DFT results

* Li$_{3}$Cs$_{3}$P$_{2}$ (space group R$\bar{3}$m): hybrid DFT (HSE06) computed E$_{g}$ 1.95 eV
* In$_{2}$AgCa (space group R3m): hybrid DFT (HSE06) ΔE$_{f}$ -0.29 eV/atom
* alpha-germanium telluride, (0001) in-plane biaxial strain of -0.5%: mBEEF computed minimum direct band gap 0.486 eV
* In3AlAsSb3 (space group P3m1): DFT (r2SCAN) (remark: without LO-TO splitting) highest optical phonon frequency at Γ 312 cm⁻¹
* SrAg2SiS3Se (space group P1): DFT (r2SCAN) softest optical mode frequency at q = 0 (negative if unstable) 48.34 cm⁻¹, relative permittivity ε$_{r}$ (electronic contribution, averaged over directions) 5.959, zero-frequency electronic refractive index (directional average) 2.441
* TaAu2Cu (space group P4/mmm): PET-OMat-S (machine-learned potential) softest optical mode frequency at q = 0 (negative if unstable) 75.99 cm⁻¹
* Nb$_{2}$Ta$_{3}$ (space group R$\bar{3}$m): PET-OMat-S (machine-learned potential) volume 18.3 Å3/atom
* LiCa2AgF6 (space group R3): DFT (PBEsol) (remark: without LO-TO splitting) highest optical phonon frequency at Γ 412 cm⁻¹
* Ti$_{4}$C$_{2}$PSe (space group P$\bar{6}$m2): MACE-MPA-0 (machine-learned potential) softest optical mode frequency at q = 0 (negative if unstable) 130.8 cm⁻¹
* AlCo$_{2}$FeC (space group P4/mmm), (100) in-plane biaxial strain of +1%: PBEsol+DMFT max. long-lived d moment (PM state) 0.675 μB, maximum short-time (τ = 0) d-shell moment 1.847 μB, quasiparticle mass enhancement 1.926
* La$_{2}$O$_{2}$Se (lanthanum oxyselenide) (space group I4/mmm): MS1 volume 20.7 Å3/atom; vs experimental value: La2O2Se (P-3m1): volume 20.44 Å³/atom (diffraction)
* CuLa$_{2}$LiO$_{2}$S$_{2}$ (space group P$\bar{4}$m2), (100) in-plane biaxial strain of +0.8%: HISS computed minimum direct band gap 3.763 eV
* Mn$_{2}$Ni$_{3}$Co (space group P2/m), in the CoNi$_{3}$Al$_{2}$ lattice: hybrid DFT (HSE06) computed E$_{g}$ 0.00 eV
* ZnLaSi (space group P4/nmm): DFT (r2SCAN) volume 23.1 Å3/atom
* FeN$_{4}$ (iron tetranitride) (space group P$\bar{1}$): vdW-DF volume 7.9 Å3/atom
* Sr2CuPbTe4 (space group P2/m): DFT (r2SCAN) ΔE$_{f}$ -0.93 eV/atom